La4Cu2O in I4/mmm, No. 139 by MACE-MPA-0 (machine-learned potential) → E_f -0.89 eV/atom
GaAl3BSb5 in R3m, No. 160 by PBEsol+D3(BJ) → density of states within about 0.2 eV of the Fermi energy 0.033 states/eV per atom
ZnGa2SiAs4 in I-42m, No. 121, under biaxial strain of +2% in the (100) plane by r2SCAN → energy difference ΔE with respect to the unstrained lattice 6.704 meV/atom, mean in-plane stress (negative in compression) 2.368 GPa
θ-aluminum oxide in C2/m, No. 12 by PBEsol → mean atomic volume 9.4 Å³ per atom [experiment: volume = 9.37 Å³/atom (diffraction)]
chalcopyrite CuGaS2 in I-42d, -1% uniaxial strain along [110] by HSE06 → lowest optical phonon frequency at Γ (imaginary shown as negative) 80.40 1/cm
wurtzite magnesium selenide in P63mc, No. 186, under biaxial strain of -1.2% in the (10-10) plane by RS-DDH → calculated bandgap 4.12 eV [experiment: unstrained MgSe (zinc blende, F-43m): band gap = 4.05 eV (300 K)]
GeS (germanium monosulfide) in P3m1, No. 156, biaxially strained by +2% in the (0001) plane, cell otherwise fixed by LDA → calculated smallest valence-to-conduction band gap at the same k-point 1.380 eV [experiment: unstrained GeS (Pnma): smallest direct gap = 1.6 eV (single crystal, room-temperature absorption)]
BaAs2 in P21/m, No. 11 by PET-OMat-S (machine-learned potential) (remark: without LO-TO splitting) → maximum zone-center phonon frequency (no LO-TO splitting) 214 1/cm
MnAl (manganese aluminum) in Pm-3m, No. 221, biaxially strained by +1.6% in the (110) plane, cell otherwise fixed by r²SCAN+SOC → calculated bandgap 0.00 eV
Mg2CdZnSe4 in P-42m by PBEsol+U → total (electronic + ionic) dielectric constant 8.7
Si7C in Amm2, No. 38, sheared by +3.38% between the [100] and [001] axes by HSE06 (remark: without LO-TO splitting) → maximum zone-center phonon frequency (no LO-TO splitting) 652 1/cm
Cu2Ga2SO3 in Cm, No. 8, at the lattice parameters of Cu2In2SO3 by GW (G0W0 from HSE06) → calculated bandgap 1.87 eV
KLiCdO2 in P3m1 by MVS → calculated smallest valence-to-conduction band gap at the same k-point 2.026 eV
K2Ca2BiAs in P4mm, No. 99 by LDA → lowest optical phonon frequency at Γ (imaginary shown as negative) 42.29 1/cm
ordered In0.5Ga0.25Al0.25S in I-4, No. 82 by PBEsol → mean atomic volume 23.5 Å³ per atom
RuIrGa2 in P4/mmm, No. 123 by r2SCAN → density of states within about 0.2 eV of the Fermi energy 0.321 states/eV per atom, average Fermi velocity 7.067 10⁵ m/s, shear modulus (VRH average) 107.4 GPa, Hill Young's modulus EH 280.1 GPa, single-crystal elastic constant C11 379.1 GPa, single-crystal elastic constant C12 169.6 GPa
NaInSnF6 in P312 by HSE06 → lowest optical phonon frequency at Γ (imaginary shown as negative) 48.18 1/cm
PtPd3 in P-6m2, No. 187 by EAM (force field) → mean atomic volume 14.8 Å³ per atom
TmBi2O4Br in P4/mmm, No. 123, under biaxial strain of -0.75% in the (001) plane by PBEsol+U (remark: doubtful: the run may have ended in a false, metastable or unconverged electronic or spin state) → magnetization M 0.25 μB per atom
W2Ta2C3 in C2/m, No. 12 by PBEsol → E_f -0.38 eV/atom
CdTe (cadmium telluride), +1% [001] uniaxial strain by HSE06 → calculated smallest valence-to-conduction band gap at the same k-point 1.493 eV [experiment: unstrained CdTe (F-43m): band gap = 1.5 eV (bulk)]
Ag3AlGa2O6 in C2/m by r2SCAN → mean atomic volume 11.6 Å³ per atom
ZrRu2Si in Fm-3m, No. 225, -1% [001] uniaxial strain by GW (G0W0 from r²SCAN) → calculated smallest valence-to-conduction band gap at the same k-point 0.838 eV
LiSrAs in P63/mmc, No. 194 by LDA → mean atomic volume 22.1 Å³ per atom [experiment: LiSrAs (Pnma): volume = 23.13 Å³/atom (295 K, diffraction)]